compound & symmetry & system & functional & remark & result & experimental value \\
\hline
Cd3S2Se & P3m1 & (11-20) surface, 6.4 Å film & PET-OMat-S (machine-learned potential) & - & specific surface energy 0.34 J/m^2 & - \\
hexagonal vanadium diboride & - & - & DFT-PBEsol & - & electronic DOS in a window of about ±0.2 eV centered on the Fermi energy 0.412 states/eV per atom; average Fermi velocity 4.842 10⁵ m/s & - \\
Ag$_{4}$In$_{2}$SnSb & Pmm2, No. 25 & neutral Ag antisite on the Sn site, 32-atom cell & DFT-PBE & - & electronic DOS in a window of about ±0.4 eV centered on the Fermi energy 0.366 states/eV per atom & - \\
titanium mononitride (TiN) & - & - & DFT-PBEsol & - & formation enthalpy -1.96 eV atom⁻¹ & formation enthalpy = -336.6 kJ/mol (NaCl type) \\
ordered In$_{0.5}$Al$_{0.5}$N & Cm, No. 8 & under +1% of biaxial strain in the (10-10) plane (on the ordered crystal's own axes) & HSE06@PBE & - & theoretical largest eigenvalue gap in the neighborhood of the Fermi level 1.923 eV; theoretical occupied-unoccupied gap 1.923 eV & In0.5Al0.5N (alloy, wurtzite, P63mc): optical gap = 2.56 eV (film, sputtered on sapphire, degenerate n-type 10^20-10^21 cm-3, Burstein-Moss shifted) \\
RuNiGe$_{2}$(010) surface & Pmn2$_{1}$, No. 31 & 11.2 Å film & MS2 & doubtful: it includes the strain energy of another functional's geometry & specific surface energy 2.60 J/m^2 & - \\
YTaSe6 & Pm & sheet, 2 layers & PBE+D3(BJ) & doubtful & cleavage energy E$_{cl}$ 0.45 J/m^2 & - \\
CdSb$_{4}$(001) surface & P2$_{1}$/c, No. 14 & 4.5 Å film & DFT-PBE & - & conduction band minimum below the vacuum level 3.74 eV & - \\
Li2S & Immm & Br substituting for S, under +3.6% of biaxial strain in the (110) plane, 1 in 8 & PET-OMat-S (machine-learned potential) & - & substitution energy E$_{sub}$ 1.44 eV & - \\
LaLuS$_{3}$(100) surface & P2$_{1}$/m, No. 11 & 20.6 Å film & PBE+D3(BJ) & - & ionization energy 5.50 eV & - \\
Cd$_{2}$HgSTe$_{2}$(010) surface & Imm2, No. 44 & 8.9 Å film & DFT (LDA) & - & ionization energy 5.35 eV & - \\
NiCuAl3 & P3m1 & (11-20) surface, 4.1 Å film & DFT-PBE & - & E$_{vac}$ − E$_{F}$ 4.62 eV & - \\
LiSi$_{2}$N$_{3}$ & Cmc2$_{1}$, No. 36 & neutral H in an interstitial position, 36-atom cell, from the pure elements & DFT-r2SCAN & - & ΔE$_{f}$ 3.22 eV & - \\
WZrS$_{3}$Se & P3m1, No. 156 & - & DFT-PBE & - & electronic DOS in a window of about ±0.4 eV centered on the Fermi energy 0.214 states/eV per atom & - \\
In2ScGaZn2O8 & Pm & - & DFT-PBEsol & - & formation enthalpy -1.99 eV atom⁻¹ & - \\
silver aluminium telluride (AgAlTe$_{2}$) & Fdd2, No. 43 & - & PBE+D3(BJ) & - & theoretical band gap E$_{g}$ 1.16 eV & AgAlTe2 (I-42d): band gap = 2.35 eV \\
BiInBr6 & - & sheet, under +2.4% of biaxial strain in its plane & DFT-HSE06 & - & theoretical largest eigenvalue gap in the neighborhood of the Fermi level 3.980 eV; theoretical occupied-unoccupied gap 3.980 eV & - \\
hafnium ditelluride (HfTe$_{2}$) & P$\bar{3}$m1, No. 164 & 2D sheet, 1 layer & PW91 & - & electronic DOS in a window of about ±0.2 eV centered on the Fermi energy 0.294 states/eV per atom & - \\
WMo3Se4Te4 & P3m1 & Bi substituting for Te (site 1 of 4), 1 in 12 & PBE+D3(BJ) & - & substitution energy E$_{sub}$ 1.20 eV & - \\
La$_{5}$Sb$_{3}$ & P6$_{3}$/mcm, No. 193 & neutral native La interstitial, 32-atom cell, Sb-rich & DFT-PBE & - & ΔE$_{f}$ 2.95 eV & - \\
NbWSe$_{3}$Te & P3m1, No. 156 & Ti incorporated on the Nb sublattice, 1 in 4 & PBE+D3(BJ) & - & lattice constant a 3.382 Å; unit-cell parameter c 13.04 Å; doped-site bond distance d$_{avg}$, averaged over the 6 nearest neighbours 2.661 Å; relative variation of the volume per atom -0.227 % & - \\
Ga$_{2}$InP$_{2}$As(010) surface & Imm2, No. 44 & 18.0 Å film & DFT-PBE & - & conduction band minimum below the vacuum level 4.38 eV & - \\
Al$_{3}$InGa$_{2}$As$_{6}$ & P1, No. 1 & - & DFT-PBE & - & average distance from Al to its 4 nearest neighbors 2.484 Å & - \\
ordered YSc$_{0.5}$Al$_{0.5}$N$_{2}$ & R$\bar{3}$m, No. 166 & neutral Sc vacancy defect, 32-atom cell & DFT (LDA) & doubtful: the moment doesn't fit the electron count, so bands are partly filled on this k-mesh & cell spin magnetic moment 1.399 μ_B; maximum local spin moment 0.167 μ_B & - \\
GeSi3 & Pmma & (110) surface, 4.1 Å film, hydrogen-capped & DFT (LDA) & - & ionization energy 5.86 eV & - \\
ordered PbS$_{0.5}$Se$_{0.5}$ & P4/nmm, No. 129 & Sb incorporated on the S sublattice, 1 in 8 & DFT-r2SCAN & doubtful & cell spin magnetic moment 0.278 μ_B; maximum local spin moment 0.058 μ_B & - \\
TiGaCl$_{6}$ & R3, No. 146 & 2D sheet, 2 layers & rVV10 & - & theoretical band gap E$_{g}$ 0.30 eV & - \\
HfVO$_{4}$(100) surface & P$\bar{4}$2$_{1}$m, No. 113 & 4.7 Å film & DFT-PBEsol & - & E$_{vac}$ − E$_{F}$ 4.67 eV & - \\
nickel ditelluride (NiTe$_{2}$) & - & film, in (10$\bar{1}$0) orientation,, about 10 Å thick & DFT-PBEsol & - & electronic DOS in a window of about ±0.2 eV centered on the Fermi energy 0.552 states/eV per atom & - \\
TiSSe & P3m1 & Cl substituting for Se, 1 in 9 & PBE+D3(BJ) & doubtful & electronic DOS in a window of about ±0.4 eV centered on the Fermi energy 0.318 states/eV per atom & - \\
Al$_{3}$PAs$_{2}$ & C222, No. 21 & neutral As vacancy defect (site 2 of 3), 24-atom cell, from the pure elements & DFT-PBE & - & ΔE$_{f}$ 3.87 eV & - \\
ordered KTa$_{0.5}$Nb$_{0.5}$O$_{3}$ & Pm, No. 6 & neutral O vacancy defect (site 2 of 5), 30-atom cell & DFT-HSE06 & doubtful: the moment doesn't fit the electron count, so bands are partly filled on this k-mesh & theoretical largest eigenvalue gap in the neighborhood of the Fermi level 2.745 eV; theoretical occupied-unoccupied gap 0.000 eV; cell spin magnetic moment 0.749 μ_B; maximum local spin moment 0.168 μ_B & undoped KTa0.5Nb0.5O3 (alloy): band gap = 3.6 eV \\